MS-PBEl gives Zr2Hf3Ir (space group R-3m, No. 166) a heat of formation of -0.39 eV/atom. PBEsol gives GeSi4 (space group I-4m2, No. 119) (remark: without LO-TO splitting) a top zone-centre optical mode of 493 1/cm. LDA gives BaSrCu3O5 (space group Amm2, No. 38) a volume of 13.5 Å^3/atom. r2SCAN+D3(BJ) predicts that Zr6Al3CN2 (space group C2/m) has a volume of 16.4 Å^3/atom. r2SCAN gives C2Ge7Si3 (space group P3m1, No. 156) a volume of 18.3 Å^3/atom. PBEsol predicts that orthorhombic calcium chloride (space group Pnnm, No. 58) has a Hill shear modulus of 12.27 GPa, an isotropic Young's modulus in the Voigt–Reuss–Hill (VRH) scheme of 30.62 GPa, a Poisson's ratio (Voigt–Reuss–Hill average) of 0.248, an isotropic aggregate V_P of 4.037 km/s and a shear sound speed (polycrystalline) of 2.338 km/s. r2SCAN gives cadmium oxide (CdO) (space group Fm-3m, No. 225) ((001)-plane biaxial strain: +1.6%) a crystal density of 8.054 g/cm^3, a mean nearest-neighbour (NN) spacing of 2.316 Å, a shortest O–X distance (X in the first shell) of 2.316 Å, a maximum distance from O to its first-shell neighbors of 2.391 Å and an out-of-plane strain normal to (001) of -1.556 %. In the lab, unstrained CdO (Fm-3m) shows a density of 8.15 g/cm³ (293 K, crystalline). evGW@r2SCAN gives Na4BaBi2 (space group R-3m, No. 166) a calculated smallest direct gap of 0.984 eV. LDA gives KClF2 (space group R-3m, No. 166) (remark: doubtful: it includes the strain energy of another functional's geometry) a heat of formation of -1.90 eV/atom. PBEsol predicts that Ta3In3Al2 (space group P-62m, No. 189) has a calculated E_gap of 0.00 eV. PBEsol gives AgIn2S3I (space group Cm) a Debye temperature from elastic constants of 181.7 K. PBEsol predicts that Sn2PbSi (space group C2/m, No. 12) has a volume of 31.9 Å^3/atom. r2SCAN gives La2PdCuGe2 (space group P-6m2) (+1.6% uniaxial strain along [1-100]) a volume of 22.8 Å^3/atom. DD-r2SCANH predicts that chalcopyrite CdSiAs2 (space group I-42d) has a calculated smallest direct gap of 1.400 eV. Experimentally, it has a band gap of 1.6 eV. PET-OMat-S (machine-learned potential) gives Gd3Te2Se (space group P-3m1, No. 164) (remark: not the ground state; without LO-TO splitting) a top zone-centre optical mode of 170 1/cm. MS2 gives BaSrCa2Bi2O (space group I4mm) a volume of 30.1 Å^3/atom. HSE06 predicts that wurtzite zinc telluride (space group P63mc, No. 186) (-0.75% axial strain in the [11-20] direction) has a calculated E_gap of 2.23 eV. In experiments on ZnTe (P63mc), the band gap is 2.3 eV (nanostructure, micro-photoluminescence of single nanowires at room temperature). G0W0+BSE predicts that cristobalite-type boron arsenate ((110)-plane biaxial strain: -1.2%) has an E_b^exc of the direct-exciton ground state of 1.744 eV, a first bright exciton energy E_X of 6.717 eV and a refractive index at λ = 589 nm from the Bethe–Salpeter equation of 1.713. In the lab, unstrained BAsO4 (tetragonal, I-4) shows a refractive index of 1.68 (at 589 nm). BEEF-vdW predicts that monoclinic nickel tungstate (remark: not the ground state) has a volume of 11.1 Å^3/atom. As measured, it has a volume of 10.65 Å³/atom (diffraction). PBEsol gives ScAgAl (space group Amm2, No. 38) (remark: doubtful: it relaxed to a cell whose proportions differ from the given one's by over 8%) a volume of 18.3 Å^3/atom. GFN1-xTB (tight binding) predicts that Sn2GeSi (space group P-4m2) has a volume of 27.9 Å^3/atom. optB86b-vdW gives Zr2Zn (space group I4/mmm) a near-Fermi-level density of states (DOS, window half-width ≈ 0.2 eV) of 1.094 states/eV per atom and an average band velocity magnitude at E_F of 3.281 10⁵ m/s. PBEsol gives BaLa2Se4 (space group Fd-3m, No. 227) an electron band mass of 0.60 mₑ. r2SCAN+D3(BJ) predicts that BeCd3O4 (space group I-42m, No. 121) (at the lattice parameters of BeZn3O4) (remark: without LO-TO splitting) has a top zone-centre optical mode of 1037 1/cm. HSE06 predicts that Ir2PdLi3 (space group Cmmm) (remark: without LO-TO splitting) has a top zone-centre optical mode of 515 1/cm. r2SCAN predicts that palladium silicide (Pd2Si) (space group I4/mmm, No. 139) has a near-Fermi-level density of states (DOS, window half-width ≈ 0.2 eV) of 0.309 states/eV per atom, an average band velocity magnitude at E_F of 8.749 10⁵ m/s, a Hill shear modulus of 53.27 GPa, an isotropic Young's modulus in the Voigt–Reuss–Hill (VRH) scheme of 145.2 GPa, a Poisson's ratio (Voigt–Reuss–Hill average) of 0.362 and an isotropic aggregate V_P of 5.099 km/s. r2SCAN gives ScAl2CNO (space group R-3m, No. 166) (+3% axial strain in the [11-20] direction) (remark: without LO-TO splitting) a top zone-centre optical mode of 776 1/cm. vdW-DF3-opt1 predicts that MgZnRb2F6 (space group Fm-3m, No. 225) has a min. optical phonon freq. at Γ (imag. as negative) of 110.5 1/cm. PBEsol gives CdHg2ZnS4 (space group P3m1, No. 156) a calculated E_gap of 0.17 eV. optB88-vdW+U predicts that Cu2Al2SeS3 (space group C2) has an electron band mass of 0.22 mₑ. HSE06 gives Y4Al3N7 (space group R3m, No. 160) a volume of 11.8 Å^3/atom. r2SCAN predicts that RbScO2 (space group P63/mmc) has a volume of 14.7 Å^3/atom. As measured, it has a volume of 14.63 Å³/atom (diffraction).